We ran PBEsol on Ga1 Ir4 Sc5 (space group #123) (remark: doubtful: the cell is unstable against strain in DFT) and found that its C11 is 110.2 GPa, its C12 is 223.8 GPa, its C13 is 113.9 GPa, its C33 is 207.3 GPa and its C44 is 86.08 GPa.
We ran PET-OMAD-S (machine-learned potential) on In8 Zn1 (space group #139) and found that its C11 is 51.79 GPa, its C12 is 35.30 GPa, its C13 is 41.36 GPa, its C33 is 39.66 GPa and its C44 is 11.69 GPa.
When Ag7 Al8 Ni1 (space group #221) is calculated with HSE06 (remark: doubtful: the cell is unstable against strain in DFT), the C11 is 37.92 GPa, the C12 is 115.4 GPa and the C44 is 19.44 GPa.
We ran PBEsol on K1 Na2 Se4 V1 (space group #121) (remark: doubtful: the cell is unstable against strain in DFT) and found that its C11 is 41.05 GPa, its C12 is 15.89 GPa, its C13 is 12.20 GPa, its C33 is 23.32 GPa and its C44 is 3.76 GPa.
When TiMoC (space group R3m) is calculated with PBEsol (remark: doubtful: the cell is unstable against strain in DFT), the C11 is 350.9 GPa, the C12 is 112.2 GPa, the C13 is 165.4 GPa, the C33 is 313.4 GPa and the C44 is -40.33 GPa.
When Ba1 P1 Ru1 (space group #129) is calculated with PET-OMat-S (machine-learned potential), the C11 is 124.2 GPa, the C12 is 35.80 GPa, the C13 is 0.59 GPa, the C33 is 1.26 GPa and the C44 is 0.07 GPa.
We ran PET-OMat-S (machine-learned potential) on Cr4Al5 (space group I4/mmm) and found that its C11 is 155.0 GPa, its C12 is 9.99 GPa, its C13 is 52.69 GPa, its C33 is 154.7 GPa, its C44 is 50.12 GPa and its maximum zone-centre phonon frequency ω_max of the modelled cell is 368.8 cm^-1.
When Fe3 Ga2 Nb1 (space group #164) is calculated with r2SCAN (remark: doubtful), the C11 is 237.5 GPa, the C12 is 98.23 GPa, the C13 is 59.06 GPa, the C33 is 281.0 GPa and the C44 is -11.62 GPa.
When N1 O2 Ti6 (space group #136) is calculated with MACE-MPA-0 (machine-learned potential) (remark: doubtful: the cell is unstable against strain in DFT), the C11 is 199.5 GPa, the C12 is 232.1 GPa, the C13 is 118.5 GPa, the C33 is 365.2 GPa and the C44 is 121.0 GPa.
We ran PBEsol on rhombohedral elemental antimony (space group #166) and found that its C11 is 96.87 GPa, its C12 is 27.45 GPa, its C13 is 25.84 GPa, its C33 is 48.29 GPa and its C44 is 40.52 GPa. When it is measured, the C11 is 101 GPa (trigonal, single crystal, 298 K), the C12 is 30.9 GPa (295 K, quoted from Pace et al.), the C13 is 26.13 GPa (single crystal, 298 K), the C33 is 45 GPa (single crystal, 295 K) and the C44 is 39.3 GPa (single crystal, 295 K).
We ran PET-OMAD-S (machine-learned potential) on Au7 In6 Sb2 (space group #164) and found that its C11 is 87.88 GPa, its C12 is 82.04 GPa, its C13 is 68.97 GPa, its C33 is 88.44 GPa and its C44 is 12.78 GPa.
When F3 Na1 (space group #166) is calculated with SevenNet-l3i5 (machine-learned potential), the C11 is 25.36 GPa, the C12 is 9.29 GPa, the C13 is 18.78 GPa, the C33 is 72.43 GPa and the C44 is -4.64 GPa.
We ran PET-MAD-S 1.6 (machine-learned potential) on SrCaTi2F12 (space group R-3m) (remark: doubtful: the cell is unstable against strain in DFT) and found that its C11 is 90.18 GPa, its C12 is 75.56 GPa, its C13 is 42.41 GPa, its C33 is 127.4 GPa and its C44 is 12.43 GPa.
We ran HSEsol on Cu3 Ni1 Te4 (space group #215) (remark: doubtful: the k-mesh, or the interpolation on it, may be too coarse) and found that its C11 is 21.01 GPa, its C12 is 8.99 GPa and its C44 is -0.04 GPa.
When Fe1 Si2 Zr2 (space group #127) is calculated with PET-OMat-S (machine-learned potential) (remark: doubtful: the cell is unstable against strain in DFT), the C11 is 128.0 GPa, the C12 is 162.0 GPa, the C13 is 113.8 GPa, the C33 is 216.6 GPa and the C44 is 125.5 GPa.
We ran MACE-MPA-0+D3(BJ) (machine-learned potential) on Be1 Ge1 Na2 Se4 (space group #82) and found that its C11 is 79.49 GPa, its C12 is 30.11 GPa, its C13 is 29.83 GPa, its C33 is 34.47 GPa and its C44 is 21.51 GPa.
We ran PET-OMAD-S (machine-learned potential) on Na3 Nb1 Se4 (space group #217) and found that its C11 is 38.64 GPa, its C12 is 10.73 GPa and its C44 is -1.71 GPa.
When Cu2 Se2 Sr1 (space group #164) is calculated with MACE-MPA-0 (machine-learned potential) (remark: doubtful: the cell is unstable against strain in DFT), the C11 is 104.8 GPa, the C12 is 38.63 GPa, the C13 is 35.86 GPa, the C33 is 109.5 GPa and the C44 is -2.95 GPa.
We ran PET-OMAD-S (machine-learned potential) on Mg2 Pt2 Rh2 Sc1 Ti1 (space group #111) and found that its C11 is 134.6 GPa, its C12 is 181.1 GPa, its C13 is 128.9 GPa, its C33 is 202.6 GPa, its C44 is 76.80 GPa and its maximum zone-centre phonon frequency ω_max of the modelled cell is 349.0 cm^-1.
We ran PBEsol on 2H-strontium nickelate (remark: doubtful: the cell is unstable against strain in DFT) and found that its C11 is 185.3 GPa, its C12 is 63.56 GPa, its C13 is 43.01 GPa, its C33 is 265.6 GPa and its C44 is -18.73 GPa.
We ran r2SCAN on Fe4 Ge2 Zr1 (space group #136) (remark: doubtful) and found that its C11 is 97.02 GPa, its C12 is 163.8 GPa, its C13 is 136.2 GPa, its C33 is 194.2 GPa, its C44 is -65.78 GPa and its maximum zone-centre phonon frequency ω_max of the modelled cell is 320.6 cm^-1.
When Pt3 Yb1 (space group #221) is calculated with r2SCAN, the C11 is 251.9 GPa, the C12 is 147.7 GPa and the C44 is 82.58 GPa.
We ran SevenNet-l3i5 (machine-learned potential) on Cd8 Mg1 (space group #139) and found that its C11 is 40.55 GPa, its C12 is 41.53 GPa, its C13 is 33.49 GPa, its C33 is 46.85 GPa and its C44 is -0.70 GPa.
We ran SevenNet-l3i5 (machine-learned potential) on Pt2 Sr1 Zn4 (space group #136) and found that its C11 is 77.81 GPa, its C12 is 83.67 GPa, its C13 is 75.86 GPa, its C33 is 122.5 GPa and its C44 is 23.28 GPa.
When Co3 Cu3 W2 (space group #155) is calculated with EAM (force field), the C11 is -75.07 GPa, the C12 is 423.2 GPa, the C13 is 112.5 GPa, the C33 is 238.7 GPa, the C44 is -133.6 GPa and the maximum zone-centre phonon frequency ω_max of the modelled cell is 327.8 cm^-1.
We ran PET-OMAD-S (machine-learned potential) on SrSiBi2O8 (space group P-3) (remark: doubtful: the cell is unstable against strain in DFT) and found that its C11 is 71.36 GPa, its C12 is 53.60 GPa, its C13 is 24.93 GPa, its C33 is 63.38 GPa and its C44 is -12.17 GPa.
We ran MACE-MPA-0 (machine-learned potential) on Zn2SiO4 (zinc orthosilicate) (space group #164) and found that its C11 is 113.9 GPa, its C12 is 127.6 GPa, its C13 is 82.72 GPa, its C33 is 293.9 GPa and its C44 is 43.95 GPa.
When K3 S4 W1 (space group #217) is calculated with MACE-MPA-0 (machine-learned potential), the C11 is 25.62 GPa, the C12 is 2.24 GPa and the C44 is -30.06 GPa.
When CuGaSe2 (copper gallium selenide) (space group #121) is calculated with r2SCAN, the C11 is 57.98 GPa, the C12 is 43.98 GPa, the C13 is 13.62 GPa, the C33 is 36.99 GPa and the C44 is -0.67 GPa.
We ran PBEsol on K2TlVSe4 (space group I-42m) and found that its C11 is 37.60 GPa, its C12 is 7.95 GPa, its C13 is 7.82 GPa, its C33 is 59.07 GPa and its C44 is 0.16 GPa.
We ran SevenNet-l3i5 (machine-learned potential) on F6 Re1 Zn1 (space group #148) and found that its C11 is 22.05 GPa, its C12 is 8.18 GPa, its C13 is 15.31 GPa, its C33 is 54.47 GPa and its C44 is 4.86 GPa.
We ran SevenNet-0 (machine-learned potential) on Co1 Fe8 (space group #139) and found that its C11 is 103.0 GPa, its C12 is 104.3 GPa, its C13 is 62.90 GPa, its C33 is 74.42 GPa and its C44 is 97.58 GPa.